DFT results

Crystal & Space group & Case & Method & Result & expt. \\
\hline
PtSeO4 & Cmcm & at 5 GPa & r2SCAN & computed electronic band gap 0.70 eV & - \\
NpBr$_3$ & P6$_3$/m & - & LDA+U & volume per atom 28.2 Å³/atom & volume 29.73 Å³/atom (diffraction) \\
InGa$_2$ & I4/mmm & +2% biaxial strain in the (001) plane & HSE12s & computed electronic band gap 0.00 eV & - \\
Tl6WO12 & R-3 & +6.75% shear strain between [11-20] and [0001] & HSE06 & computed direct gap E$_g$,dir 1.381 eV; median photon energy hν for optical transitions 5.760 eV & - \\